TiHfTaGe6 (No. 3) | DFT-LDA | density of states within about 0.4 eV of the Fermi level: 0.335 states/eV per atom
AgGaGeSe4 (I-4) | HISS | theoretical smallest direct gap: 2.615 eV [experiment: Ag0.5Ga0.5Ge0.5Se2 (alloy, I-42d): band gap = 2.01 eV (UV-Vis diffuse reflectance)]
Mg2BN2Br (No. 15), external pressure of 8 GPa | HSE | theoretical smallest direct gap: 5.314 eV
Nb4PdAg (Cmmm) | r²SCAN | formation energy: -0.1 eV per atom
stannite-type Cu2CdSnTe4, uniaxial strain ε = +1.6% along [001] | r2SCAN+rVV10 | volume: 30 Å³ per atom
Zn (R-3m) | GGA-PBEsol | resistivity times mean free path, ρλ (in the basal plane): 7.118 10⁻¹⁶ Ω m² | resistivity times mean free path, ρλ (along c): 6.739 10⁻¹⁶ Ω m²
ordered Sr0.5Ca0.5F2 (No. 65) | r²SCAN | formation energy: -4.1 eV per atom
Cu3Au-type HfIr3 | PET-OMat-S (machine-learned potential) | lowest optical phonon at the zone centre (negative if imaginary): 123.6 cm⁻¹
ScZrRuPt (No. 216) | HSE | formation energy: -1.0 eV per atom
ordered Sc0.75In0.25N (No. 12) | GGA-PBEsol | theoretical smallest direct gap: 1.390 eV
SrRhSi (P4/nmm) | BEEF-vdW | formation energy: -0.7 eV per atom
V2AuC (No. 166) | DFT-LDA | density of states within about 0.2 eV of the Fermi level: 0.613 states/eV per atom | mean Fermi velocity: 3.400 10⁵ m/s
Ni2In2SnSb (No. 115), constrained to the Au2In2SnSb lattice | HSE | density of states within about 0.2 eV of the Fermi level: 0.422 states/eV per atom
ordered Ge0.8Si0.2 (No. 160) | r2SCAN+SOC | volume: 22 Å³ per atom
normal spinel MgAl2O4, uniaxial strain ε = -1.2% along [111] | HSE | theoretical band gap: 7.2 eV
In2GeTe4 (No. 12) | MACE-MPA-0 (machine-learned potential) | shear modulus (Hill average): 9.10 GPa | Young's modulus (Hill average): 24.87 GPa | Poisson's ratio (Hill average): 0.367 | longitudinal speed of sound in a polycrystal: 2.630 km/s | transverse speed of sound in a polycrystal: 1.207 km/s | elastic Debye temperature: 129.1 K
Sr2CuZn (R3m) | r2SCAN+D3(BJ) | elastic Debye temperature: 162.3 K
PbGe3O8 (No. 10) | TPSSh | theoretical band gap: 1.5 eV
Ti2RhPtGa2 (No. 187) | HSE | lowest optical phonon at the zone centre (negative if imaginary): 51.38 cm⁻¹
WFe2Ni (P4/mmm) | PET-OMat-S (machine-learned potential) | volume: 12 Å³ per atom
In2Ga3P3Bi2 (R3m), on the lattice of In2Ga3As3Bi2 | r²SCAN | lowest optical phonon at the zone centre (negative if imaginary): 24.86 cm⁻¹
Y3Sc2InN6 (P4/mmm) | PET-MAD-S 1.6 (machine-learned potential) | volume: 13 Å³ per atom
Sr2AlVO6 (No. 225) | PET-MAD-S 1.6 (machine-learned potential) | shear modulus (Hill average): 126.8 GPa | Young's modulus (Hill average): 309.5 GPa | elastic constant C11: 317.1 GPa | elastic constant C12: 117.9 GPa | elastic constant C44: 149.1 GPa | Poisson's ratio (Hill average): 0.220
MnBiSbO6 (No. 149) | HSE (remark: doubtful) | theoretical band gap: 1.4 eV